Calculations on perovskite potassium zinc fluoride with B3LYP yield an elastic tensor component C33 of 124 GPa, an elastic tensor component C44 of 34.8 GPa and an elastic tensor component C66 of 34.8 GPa. As measured, it has a C44 of 38.1 GPa.
With B3LYP, we obtain for zircon-type scandium phosphate (space group I4₁/amd, #141) a mean atomic volume of 10.7 A^3/atom. Experimentally, it has a volume of 10.43 Å³/atom (diffraction).
With PET-OMAD, Reuss's bound at 300 K, on a structure that the potential relaxed and DFT didn't, we obtain for chalcopyrite zinc germanium phosphide (space group I4̄2d, #122) a B0 of 78 GPa. Experiment gives ZnGeP2 (I-42d) a bulk modulus of 79 GPa (energy-dispersive x-ray diffraction in a diamond anvil cell).
Calculations on V₂CAs MAX phase with HSE06 yield a ΔHf of -0.64 eV per atom.
Calculations on monoclinic lead chromate (structure from r2SCAN relaxation) with B3LYP yield a theoretical minimum direct band gap of 3.33 eV. When it is measured, the band gap is 2.3 eV (monazite, monoclinic P21/n, optical absorption).
Calculations on D022 niobium trialuminide with PET-MAD (a learned potential that was trained on r²SCAN), at its own relaxed structure and not DFT's yield a ΔHf of -0.47 eV per atom.
Calculations on SnAu₂K₂S₄ (space group P1̄, #2) (r2SCAN+rVV10 optimized structure) with DD-r²SCANH with spin-orbit coupling yield a theoretical minimum direct band gap of 3.52 eV.
With r²SCAN0, we obtain for SnIrZr (space group P6̄2c, #190) a ΔHf of -1.02 eV per atom.
Calculations on copper(I) azide (space group I4₁/a, #88) (structure from r2SCAN relaxation) with LC-ωPBE yield a theoretical band gap of 6.94 eV. Experimentally, it has a band gap of 4.17 eV.
With r²SCAN, we obtain for Na3MoO4Cl (space group P4/nmm) a ΔHf of -2.19 eV per atom.
Calculations on PrScO3 (space group Pnma) with PBE yield a mean atomic volume of 13.4 A^3/atom. Experimentally, PrScO3 (Pnma) has a volume of 13.01 Å³/atom (298 K, diffraction).
With MS2, we obtain for Bi₂Cs₃I₆Cl₃ (space group P3̄m1, #164) a length of lattice vector a of 8.325 angstrom and a c of 10.106 angstrom. Measurements on it find a = 8.244, c = 10.034 Å (trigonal layered <111> halide perovskite, 300 K, synchrotron powder XRD refinement).
With revPBE, we obtain for Ca12Al14O33 (space group I-4) a mean atomic volume of 15.3 A^3/atom.
Calculations on chromium(II) fluoride (space group P2₁/c, #14) with HSE06+D3 (remark: D3 may have made this false) yield a local spin moment on Cr of 3.12 μB. Experiment gives it an ordered moment of 3.96 μB (for Cr, 4.2 K).
With HSE06 with spin-orbit coupling, we obtain for wurtz-kesterite SnZnLi₂Se₄ (structure from r2SCAN relaxation) a theoretical band gap of 2.46 eV. In the lab, SnZnLi2Se4 (Pc) shows a band gap of 2.0 eV (powder, diffuse reflectance).
Calculations on ETO (space group Pm3̄m, #221) (structure from r2SCAN relaxation) with HISS yield a theoretical band gap of 1.15 eV.